First-principles data

Compound & Space group & System & Theory & Remark & Result & measured \\
\hline
MgCdHgSe$_{3}$ & P3m1, trigonal & - & PET-MAD-S 1.6 (machine-learned potential) & - & Voigt–Reuss–Hill shear modulus 15.39 GPa; E$_{VRH}$ 41.67 GPa; elastic stiffness c11 73.07 GPa; elastic stiffness c12 37.87 GPa; elastic stiffness c13 32.63 GPa; elastic stiffness c33 76.16 GPa & - \\
VS2 & - & sheet & DFT-PBE & - & magnetic moment per atom 0.16 μB per atom & - \\
SiGe & P3m1 & - & GFN1-xTB (tight binding) & - & Debye temperature from elastic constants 380.1 K & - \\
TaMoS$_{4}$ & Cm, monoclinic & under biaxial strain of -0.75% in the (100) plane & PW91 & - & near-Fermi-level density of states (DOS, window half-width ≈ 0.2 eV) 0.461 states/eV per atom & - \\
Ti$_{2}$Sn$_{2}$S$_{5}$Se$_{3}$ & Pm, monoclinic & lattice fixed to that of Zr$_{2}$Sn$_{2}$S$_{5}$Se$_{3}$ & r2SCAN+D3(BJ) & - & near-Fermi-level density of states (DOS, window half-width ≈ 0.4 eV) 0.213 states/eV per atom & - \\
Al$_{3}$P$_{2}$As & Imm2, orthorhombic & - & MACE-MPA-0 (machine-learned potential) & - & heat of formation -0.58 eV atom⁻¹ & - \\
InBiNF & P3m1, trigonal & - & DFT (LDA) & - & near-Fermi-level density of states (DOS, window half-width ≈ 0.2 eV) 0.180 states/eV per atom; average v$_{F}$ 10.26 10⁵ m/s & - \\
Ti & P6/mmm, hexagonal & - & PET-OMat-S (machine-learned potential) & - & Debye temperature from elastic constants 472.4 K & Ti (hcp, P63/mmc): Debye temperature = 420 K (determined near 4 K) \\
SnGeO2 & R-3m & - & DFT-PBE & - & heat of formation -0.70 eV atom⁻¹ & - \\
CaMgTe$_{4}$ & P2$_{1}$/c, monoclinic & - & DFT-PBEsol & doubtful; without LO-TO splitting & highest phonon wavenumber at q = 0 (without LO–TO splitting) 203 cm^-1 & - \\
Al$_{5}$P$_{4}$As & Imm2, orthorhombic & - & GFN1-xTB (tight binding) & - & bulk modulus K 69 GPa & - \\
AlB$_{3}$N$_{4}$ & Pmm2, orthorhombic & at a pressure of 1.5 GPa & RPBE+D3 & - & computed band gap E$_{g}$ 2.37 eV & - \\
LiMo$_{3}$S$_{6}$ & P$\bar{3}$m1, trigonal & - & DFT-r2SCAN & - & near-Fermi-level density of states (DOS, window half-width ≈ 0.2 eV) 0.531 states/eV per atom & - \\
W$_{3}$MoO$_{12}$ & I4mm, tetragonal & (100) plane strained biaxially by +1.5%, remaining dimensions unchanged & DFT-PBE & doubtful: the gap is so narrow that the bands may be inverted & m$_{h}$* (harmonic average over directions) 1.837 m_0 & - \\
HfZr$_{3}$O$_{8}$ & Pmm2, orthorhombic & (010) plane strained biaxially by +1.5%, remaining dimensions unchanged & DFT-PBE & - & strain energy per atom 5.279 meV per atom; average of the two in-plane principal stresses (tension taken as positive) 4.661 GPa & - \\
anatase TiO$_{2}$ & I4$_{1}$/amd, tetragonal & (001) plane strained biaxially by +3%, remaining dimensions unchanged & DFT-PBEsol & - & mean clamped-ion dielectric constant 6.820; orientationally averaged refractive index in the long-wavelength limit 2.612 & unstrained TiO2 (anatase, I41/amd): electronic permittivity = 6.25 (single crystal, from square of refractive index), refractive index = 2.5612 (at 589.3 nm) \\
ZrPtS$_{2}$Se$_{2}$ & - & atomically thin sheet, +1.6% equibiaxial in-plane strain & GFN1-xTB (tight binding) & - & computed band gap E$_{g}$ 0.55 eV & - \\
Pb$_{2}$ZrTiO$_{6}$ & P4mm, tetragonal & - & DFT-r2SCAN & - & mean atomic volume 13.8 Å^3/atom & - \\
CuPt-ordered In$_{2}$SbAs & - & under biaxial strain of +1.2% in the (0001) plane & DFT-PBE & - & computed band gap E$_{g}$ 0.00 eV & InAs0.50Sb0.50 (alloy, zinc blende, F-43m): band gap = 0.11 eV (film, 5 K, magneto-infrared transmission) \\
V$_{2}$HfMoO$_{8}$ & Cmmm, orthorhombic & - & DFT-PBEsol & - & magnetic moment per atom 0.33 μB per atom & - \\
HfS$_{2}$ & P6$_{3}$mc, hexagonal & - & LAK & doubtful: it includes the strain energy of another functional's geometry & heat of formation -1.83 eV atom⁻¹ & - \\
fcc Ag & - & at a pressure of 4.5 GPa & PBE+D3(BJ) & - & mean atomic volume 16.2 Å^3/atom & Ag (Fm-3m) at ambient pressure: volume = 17.06 Å³/atom (diffraction) \\
WMo3N2 & Imm2 & - & PET-OMat-S (machine-learned potential) & - & mean atomic volume 12.2 Å^3/atom & - \\
La2Zr2O7 & Fd-3m & +4.5% uniaxial strain along [001] & DFT-r2SCAN & - & m$_{e}$* 0.94 m_0 & - \\
SnS & - & atomically thin sheet, +1.5% equibiaxial in-plane strain & DFT-r2SCAN & doubtful: it relaxed to a cell whose proportions differ from the given one's by over 8% & ionization potential (IP) 5.10 eV & - \\
cubic KNbO$_{3}$ & - & under biaxial strain of -2% in the (001) plane & DFT-PBEsol & - & strain energy per atom 16.40 meV per atom; average of the two in-plane principal stresses (tension taken as positive) -10.49 GPa & - \\
WC & P6$_{3}$mc, hexagonal & - & DFT-PBEsol & - & mean atomic volume 12.5 Å^3/atom & WC (P-6m2): volume = 10.32 Å³/atom (diffraction) \\
hexagonal WO$_{3}$ & P6/mmm, hexagonal & under uniaxial strain of +2% in the [1$\bar{1}$00] direction & RPBE & - & m$_{e}$* 0.25 m_0 & unstrained WO3 (P21/c): electron mass = 0.9 m_e (298 K, approximate value) \\
alpha-Sn & Fd$\bar{3}$m, cubic & - & SevenNet-l3i5 (machine-learned potential) & - & calculated Vickers hardness (empirical relation) 0.900 GPa; longitudinal acoustic velocity (polycrystalline average) 2.548 km/s; transverse wave speed c$_{T}$ in a polycrystalline solid 1.055 km/s; Debye temperature from elastic constants 106.9 K & Debye temperature = 210 K (gray, calorimetric, low-temperature limit); Sn (I41/amd): Knoop hardness = 7.2 kgf/mm² (polycrystal, 25 g load), transverse speed of sound = 1.67 km/s (polycrystal, 295 K); Sn (phase not stated): longitudinal speed of sound = 3.32 km/s (bulk (plate) velocity) \\
HfTa$_{2}$Nb$_{2}$C$_{5}$ & Cm, monoclinic & - & DFT-PBEsol & - & mean atomic volume 11.2 Å^3/atom & - \\
InGaAs2 & P3m1 & - & DFT (LDA) & - & mean atomic volume 24.8 Å^3/atom & - \\
ScGaO$_{3}$ & Pnma, orthorhombic & under uniaxial strain of +0.75% in the [001] direction & DFT-PBE & - & computed band gap E$_{g}$ 4.04 eV & - \\